RhRuZr$_2$ (Fm$\bar{3}$m, No. 225) by linear response in PBEsol → total EPC strength 0.62
thiogallate-type Al$_2$CdS$_4$ by HSE06 hybrid DFT → mean atomic volume 22.9 Å^3/atom; vs expt.: volume = 22.82 Å³/atom (diffraction)
InSc$_2$C MAX phase by r2SCAN meta-GGA → enthalpy of formation -0.68 eV atom⁻¹
LiGeBO$_4$ (I$\bar{4}$, No. 82) by r2SCAN meta-GGA → calculated band gap E$_g$ 5.51 eV
CrHgO$_4$ (Cmcm, No. 63) by r2SCAN meta-GGA → enthalpy of formation -1.32 eV atom⁻¹
CaPdCd (Pnma) by r2SCAN meta-GGA → density ρ 6.42 g/cm³, energy relative to competing phases -13 meV/atom, cohesion energy 3.05 eV atom⁻¹, density of states at the Fermi level 0.40 per eV per atom
Tc$_3$As$_7$ (Cmcm, No. 63) by r2SCAN meta-GGA → calculated band gap E$_g$ 0.00 eV
3R-InCuO$_2$ by r2SCAN+rVV10 → mean atomic volume 13.5 Å^3/atom; vs expt.: volume = 13.60 Å³/atom (diffraction)
BaPb2S3 (C2/m) by QSGW → minimum direct band gap (QSGW) 2.65 eV
CuLi$_2$Si$_2$ (I4$_1$/amd, No. 141) by r2SCAN meta-GGA → logarithmic average phonon frequency ω$_{log}$ in r2SCAN 27.6 meV, λ⟨ω²⟩ (r2SCAN) 326 meV²
RbBr$_2$F (P4/mmm, No. 123) by r2SCAN+rVV10 → density ρ 3.81 g/cm³, energy relative to competing phases 5 meV/atom, cohesion energy 2.65 eV atom⁻¹
Cr$_2$BaTlRbO$_8$ (R3m, No. 160) by DD-r2SCANH with spin-orbit coupling → calculated band gap E$_g$ 4.90 eV
Ba$_3$OBr$_4$ (Amm2, No. 38) by r2SCAN meta-GGA → density ρ 4.58 g/cm³, energy relative to competing phases 171 meV/atom, cohesion energy 4.30 eV atom⁻¹
K3NbWO7 (Cmc21) by r2SCAN meta-GGA → enthalpy of formation -2.50 eV atom⁻¹
In$_2$Ti$_3$Li (P4/mmm, No. 123) by r2SCAN meta-GGA → magnetic moment per atom 0.00 μB/atom
Cu$_4$KS$_3$ (P4/mmm, No. 123) by r2SCAN, for the best-conducting or the mean polarisation → lowest plasmon resonance energy (max-conductivity or avg. polarization) 1.05 eV